First-principles data

According to SCAN+rVV10, RhIn₂ (I4/mcm) has a formation enthalpy of -0.39 eV/atom.
According to r2SCAN, cubic PbZrO₃ has an effective mass of electrons of 0.29 m0.
According to HSE06, MgZnBiSbN₄ (Pc) (ε_biax = -1% in the (001) plane) has a calculated lowest direct band-gap energy E_dir of 2.245 eV and a median of the optical transition energies of 5.531 eV.
According to PET-OMat-S (machine-learned potential), Zr₂WGe₆ (C222) has a formation enthalpy of -0.33 eV/atom.
At the r²SCAN+D3(BJ) level, naphthalene (C₁₀H₈) (at 0.5 GPa) shows an average volume per atom of 8.8 A^3/atom. In experiments on C10H8 (P21/c) at ambient pressure, the volume is 9.51 Å³/atom (293 K, diffraction).
At the PBEsol level, Ir₂PbB₂ (I4/mmm) shows an average volume per atom of 13.7 A^3/atom.
According to r2SCAN, CaCoPdGe₂ (I4̄m2) has a K_0 of 94 GPa.
At the r2SCAN level, Mn₂IrRu₂PtAl₂ (P4̄m2) (same cell size and shape as Mn₂IrCo₂PtAl₂) shows a C13 of 211.5 GPa, a C33 of 398.6 GPa, a C44 of 175.2 GPa, a maximum local spin moment of 3.451 μB, a Poisson's ratio (Voigt–Reuss–Hill average) of 0.286 and a longitudinal acoustic velocity (polycrystalline average) of 6.159 km s⁻¹.
According to r²SCAN+rVV10, IrMo4Al5 (P4/mmm) has a DOS near E_F (about ±0.2 eV) of 0.566 states/eV per atom.
At the PBEsol level, Sr₃WO₆ (Fm3̄m) (at 3 GPa) shows an average volume per atom of 14.9 A^3/atom.
At the HSE06 level, Ga₂AlN₂Sb (P3m1) shows a DOS near E_F (about ±0.2 eV) of 0.128 states/eV per atom.
According to vdW-DF, Ba₂AuS₂Br (R3̄m) has a calculated lowest direct band-gap energy E_dir of 3.066 eV.
At the HSE06 level, ScMn2Ga4 (I4/mmm) (remark: doubtful) shows a K_0 of 70 GPa.
At the AM05 level, B2 AgMg shows an average volume per atom of 17.8 A^3/atom. In experiments on it, the volume is 18.16 Å³/atom (diffraction).
According to HSE06, NaAuC₂ (P4/mmm) (ε_biax = +1% in the (001) plane) has a cell parameter a of 3.831 Å, a unit-cell edge length c of 5.208 Å, a calculated density of 5.299 g/cm3, a mean NN distance of 1.809 Å, a min. Au–1NN distance of 1.987 Å and a longest Au bond length in the first coordination shell of 1.987 Å.
At the HSE06 level, BeCdZn2TeSe3 (Pm) shows an average volume per atom of 24.3 A^3/atom.